Simulation summary

trigonal Ni₂RhIr₇ (P3m1, No. 156), uniaxial [0001] strain of -3%
functional: HSE06
volume: 13.2 Å³/atom

cubic Ni₈N (Fm3̄m, No. 225)
functional: PBEsol
longitudinal speed of sound in a polycrystal: 6.053 km/s
transverse speed of sound in a polycrystal: 2.887 km/s
elastic Debye temperature: 448.3 K

Gd2Zr2O7 (C2/m)
functional: HSE06
computed band gap: 5.72 eV

tetragonal InRh₂Pu₂ (P4/mbm, No. 127)
functional: PBEsol+D3(BJ)
density of states within about 0.2 eV of the Fermi level: 2.713 states/eV per atom
spin polarisation near the Fermi level: 82.66 %
largest spin moment on one atom: 4.570 μB

monoclinic C₁₄H₂₄Si₂ (C2/m, No. 12)
functional: r²SCAN+D3(BJ)
remark: doubtful: the cell isn't fully relaxed
volume: 9.5 Å³/atom
experimental value: volume = 10.27 Å³/atom (173 K, diffraction)

rhombohedral Ni₃VTi₂ (R3̄m, No. 166), uniaxial [11̄00] strain of +1%
functional: MEAM (force field)
energy relative to the unstrained cell: 0.917 meV/atom
uniaxial stress, positive in tension: 2.113 GPa

CaYAg2Ga4 (Amm2), -4.5% uniaxial strain along [100], other dimensions held
functional: r2SCAN
mean distance to the nearest neighbour: 2.671 Å
shortest distance from Y to its first shell of neighbours: 2.978 Å
longest distance from Y to its first shell of neighbours: 3.737 Å

orthorhombic SnZn₂GeAs₄ (Ama2, No. 40)
functional: PBEsol
density of states within about 0.4 eV of the Fermi level: 0.131 states/eV per atom
energy relative to the I-4 order: 31.39 meV/atom

orthorhombic Sn₂Pb₅Se₇ (Immm, No. 71)
functional: LDA
remark: doubtful: the gap is so narrow that the bands may be crossed or inverted
computed smallest direct gap: 0.024 eV

beta-manganese monoboride, (010) plane strained biaxially by +1.5%
functional: PBEsol
density of states within about 0.2 eV of the Fermi level: 0.588 states/eV per atom
spin polarisation near the Fermi level: 35.87 %
largest spin moment on one atom: 1.853 μB
energy relative to the unstrained cell: 5.079 meV/atom
mean in-plane stress, positive in tension: 7.463 GPa

hexagonal In₆CuSb₂ (P6̄2m, No. 189), P6̄2m atomic arrangement with 42% mixed pairs
functional: r2SCAN
density: 6.956 g/cm³
mean distance to the nearest neighbour: 2.940 Å
lattice constant a: 7.845 Å
lattice constant c: 8.922 Å

MoSe2 (C2/m), at 0.5 GPa
functional: r²SCAN+rVV10
volume: 20.8 Å³/atom